We ran evGW0@r²SCAN on LiCdPO₄ [I-4, no. 82] and found that its calculated smallest direct gap is 7.079 eV.
We ran hybrid DFT (HSE06) on ordered CsBeBr₁.₅Cl₁.₅ [P1, no. 1] (remark: doubtful: it includes the strain energy of another functional's geometry) and found that its E_mix (ref. CsBeCl₃ and CsBeBr₃, both C2/m) is -4.465 meV atom⁻¹.
When NbPt₃ [Pm-3m, no. 221] is calculated with PBEsol+DMFT, the max. long-lived d moment (PM state) is 0.367 μB, the largest instantaneous d-shell magnetic moment is 1.743 μB and the ratio of the quasiparticle effective mass to the band mass is 1.173.
When AlB₄N₅ [I-4, no. 82] is calculated with DFT (PBEsol), the V/N is 7 Å3/atom.
When PdCo₈ [I4/mmm, no. 139] is calculated with OFR2, the magnetic moment is 1.6 μB/atom.
When Pd₄CuIn₃ [P4/mmm, no. 123] is calculated with PET-MAD-S 1.6 (machine-learned potential), the ΔHf is -0.5 eV per atom.
When 15R-ZnS [R3m] (-0.8% biaxial strain in the (0001) plane) is calculated with DFT (PBEsol), the elastic strain energy is 1.229 meV atom⁻¹ and the mean in-plane normal stress in the tension-positive convention is -1.292 GPa.
We ran hybrid DFT (HSE06) on MgCd₂Zn₃S₆ [P3m1, no. 156] and found that its V/N is 22 Å3/atom.
When As₄O₇ [P-1, no. 2] is calculated with rVV10, the frequency of the lowest Γ-point optical mode (negative values denote imaginary frequencies) is 46.11 cm-1.
When Y₃AuZn₂ [P-3m1, no. 164] is calculated with DFT (PBEsol), the bulk modulus B is 76 GPa.
When carbon dioxide [R-3m, no. 166] is calculated with DFT-LDA, the frequency of the lowest Γ-point optical mode (negative values denote imaginary frequencies) is 179.3 cm-1.
When SrIn2O4 (Pnma) is measured, the volume is 13.10 Å³/atom (diffraction). We ran DFT (PBEsol) on SrIn2O4 [Pnma] and found that its V/N is 13 Å3/atom.